First-principles data

Ca3NSb [Pm-3m], at 4.5 GPa / GLLB-SC / computed lowest direct band-gap energy E_dir: 1.432 eV
ScNbCo₄ [No. 216], ε_biax = +2% in the (110) plane / HSE06 hybrid DFT / computed energy gap: 0.00 eV
Cu₃AsTe₄ [No. 121], +2% uniaxial deformation along [100] / DFT (PBEsol) (remark: without LO-TO splitting) / highest Γ-point phonon frequency: 196 cm⁻¹
Ca₃Mg₂Cu₂P₄ [No. 164] / DFT (PBEsol) / volume: 19.2 Å³/atom
NiPd₂In₃ [No. 164], in the Pd₂PtIn₃ lattice / r2SCAN meta-GGA / avg. NN distance rNN: 2.815 angstrom / mean distance d_avg of the 8 nearest atoms from the Ni site: 2.822 angstrom
Rb4HCl2Br [P2/m], +0.5% uniaxial strain along [100] / PET-OMAD-S (machine-learned potential) / lowest optical-branch frequency at the BZ center (negative for an imaginary mode): 34.43 cm⁻¹
CaCu₂Sn [No. 123] / HSE06 hybrid DFT / density of states within about 0.2 eV of the Fermi energy: 0.345 states/eV per atom / average electron speed at the Fermi level: 9.094 10⁵ m/s / G_Hill: 28.88 GPa / modulus of elasticity (Hill average): 74.22 GPa / C11: 101.9 GPa / C12: 36.30 GPa
Lu₃ZrO [No. 221] / AM05 / density of states within about 0.2 eV of the Fermi energy: 1.287 states/eV per atom
LiZrIrPb [No. 216] / MS2 / directionally averaged hole effective mass (harmonic mean): 0.616 m₀
Pd₅Pb₇ [No. 107], in the Pd₅Sn₇ lattice / r2SCAN meta-GGA (remark: without LO-TO splitting) / highest Γ-point phonon frequency: 196 cm⁻¹
chalcopyrite magnesium silicon phosphide, -1.5% uniaxial deformation along [001] / WC / volume: 20.9 Å³/atom [lab value: unstrained MgSiP2 (I-42d): volume = 20.65 Å³/atom (diffraction)]
RbNaMg₂P₂ [No. 99] / r2SCAN meta-GGA / electron effective mass: 0.24 m₀
Co₄Ni [No. 87] / TM / magnetization M: 1.49 μB per atom
Li₃NbSe₂Te₂ [No. 35] / DFT (PBEsol) / incompressibility: 9 GPa
Cs₂YbCl₄ [No. 139] / DFT (PBEsol) / volume: 33.7 Å³/atom
NiPdAg₂O₄ [No. 10], ε_biax = -1% in the (001) plane / HSE06 hybrid DFT / computed lowest direct band-gap energy E_dir: 1.327 eV